Formula  Space group  System  Method  Remark  Result  measured
Li3Sc(BO3)2  P21/c  -  r²SCAN  -  calculated density 2.65 g/cc; E_coh per atom 5.98 eV atom⁻¹  -
CuReN2  P63/mmc  -  r²SCAN  -  mean atomic volume 10.7 Å³ per atom  -
Ca6Ga7Nb3O24  R-3c  -  r²SCAN  -  mean atomic volume 12.2 Å³ per atom  -
Ge2SiO6  C2  -  r²SCAN  -  mean atomic volume 13.2 Å³ per atom  -
antiperovskite Na3HSe  -  -  r2SCAN+rVV10  -  magnetization M 0.00 Bohr magnetons per atom  -
ordered NaCaBr1.5Cl1.5  P1  -  r²SCAN  -  enthalpy of formation -2.29 eV atom⁻¹  -
TaP  P-6m2  -  r²SCAN  -  magnetization M 0.00 Bohr magnetons per atom  -
PbV2O6  C2/m  -  r²SCAN  -  electronic part of the relative permittivity (εel) 4.87; frequency of the lowest-lying optical mode 49 1/cm; maximum phonon frequency ω_max at Γ (with NAC) 1025 1/cm; refractive index for light polarised along the slowest principal axis 2.30; largest principal Born effective charge of V 5.82 e  -
Li5VOF5  P4/mmm  -  harmonic phonons (r2SCAN+U, with PBEsol+U's Born charges)  -  lowest optical phonon frequency at Γ from r2SCAN+U (negative if imaginary) 113 1/cm; highest Γ-point phonon frequency without LO-TO splitting (r2SCAN+U) 642 1/cm; minimum phonon frequency over cell-doubling q-points calculated with r2SCAN+U (negative values indicate imaginary modes) 54 1/cm; lowest phonon frequency ω_min in r2SCAN+U (negative if imaginary, otherwise set to 0) 0 1/cm; highest lattice vibrational frequency from r2SCAN with a Hubbard U correction 698 1/cm; ⟨ωph⟩ (r2SCAN+U) 314 1/cm  -
CdSnSb2  P-4m2  -  r2SCAN+rVV10  -  magnetization M 0.00 Bohr magnetons per atom  -
SrLaTc4Si4  P4/mmm  -  r²SCAN  -  computed bandgap 0.00 eV  -
Ca4GeSeS4  I4  gap: G0W0  the Bethe-Salpeter equation (on r2SCAN's bands)  -  energy spacing from the lowest singlet (S1) to the first bright excitonic state 0.000 meV; energy of the first non-dark singlet exciton relative to the lowest singlet 0.000 meV  -
BiSI  Pmmn  -  r2SCAN+rVV10  -  computed minimum vertical gap between the valence and conduction bands 1.71 eV  BiSI (Pnma): smallest direct gap 1.63 eV (room-temperature photoluminescence peak)
PaGeAs  P4/nmm  -  r²SCAN  -  computed bandgap 0.00 eV  -
BaSiH2  Pnma  -  r²SCAN  -  conduction-band density of states effective mass 2.25 m₀; lightest principal electron mass 0.17 m₀; m*e along the heaviest axis 4.63 m₀; energy separation to the next conduction band at the CBM 0.26 eV; hole density-of-states effective mass 0.56 m₀; minimum eigenvalue of the hole effective-mass tensor 0.58 m₀  -
HfI3  P63/mcm  -  r2SCAN+D4, from the optical spectrum  -  intraband plasma frequency 2.30 eV  -
Rb3KAuCl3  Amm2  -  the Bethe-Salpeter equation (on r2SCAN's bands)  -  S1 exciton binding energy (BSE) 0.937 eV; energy of the first bright exciton relative to the lowest singlet exciton 0.000 meV; total oscillator strength of the first bright excitonic transition 2.05 per nm³; lowest bright exciton oscillator strength for optimally polarised light 6.2 per nm³; ΔEST 577.3 meV  -
Li3BiSe3  R3c  -  G0W0@r2SCAN (with r2SCAN's spin-orbit coupling added)  -  computed Eg^dir (G0W0+SOC) 3.19 eV; computed energy of the minimum direct gap above Eg in G₀W₀ with SO coupling 0.26 eV  -
Li2CN2  I4/mmm  -  r²SCAN  -  calculated density 1.89 g/cc; decomposition energy (negative if stable) 50 meV per atom; E_coh per atom 4.78 eV atom⁻¹  Li2CN2 (tetragonal, I4/mmm): density 1.51 g/cm³
NdOs2BeB  F222  -  r²SCAN  4f moments left out  magnetization M 0.00 Bohr magnetons per atom  -
HfZrO4  P21212  -  r²SCAN  -  calculated density 7.47 g/cc; decomposition energy (negative if stable) 35 meV per atom; E_coh per atom 7.64 eV atom⁻¹  -
Ba4CdZnAs4  I222  -  r2SCAN+rVV10  -  mean atomic volume 31.3 Å³ per atom  -
Cs2TiN2  Ibam  start: r²SCAN  GW (G0W0@r2SCAN)  -  computed bandgap 2.17 eV  -
LiCa4B3N6  Im-3m  -  r²SCAN  -  electronic part of the relative permittivity (εel) 4.10; frequency of the softest optical mode at the Brillouin-zone center 141 1/cm; maximum phonon frequency ω_max at Γ (with NAC) 1795 1/cm; average frequency of the IR-active modes 227 1/cm  -
pyrargyrite Ag3SbS3  R3c  -  r2SCAN+rVV10  -  calculated density 5.86 g/cc; decomposition energy (negative if stable) 15 meV per atom; E_coh per atom 3.27 eV atom⁻¹  density 5.8506 g/cm³ (pyrargyrite, 299 K, X-ray density)
BeAs  I41/amd  -  r²SCAN  -  enthalpy of formation -0.18 eV atom⁻¹  -
PdGeS3  Pmma  -  HSE06  -  mean atomic volume 27.8 Å³ per atom  -
RbCu2Te2  I4/mmm  -  PBEsol  -  enthalpy of formation -0.39 eV atom⁻¹  -
ThZnSi  P63/mmc  -  r²SCAN  -  bulk resistivity at room temperature 19.1 uOhm cm  -
PtTi3N2  P63/mmc  -  r²SCAN  -  calculated density 8.72 g/cc; decomposition energy (negative if stable) 52 meV per atom; E_coh per atom 6.47 eV atom⁻¹; electronic DOS g(EF) 0.44 per eV per atom  -
Sr2Cu2Tl  R-3m  -  PBEsol  -  mean atomic volume 27.6 Å³ per atom  -
CaMgGe  Pnma  -  r2SCAN+rVV10  -  magnetization M 0.00 Bohr magnetons per atom  -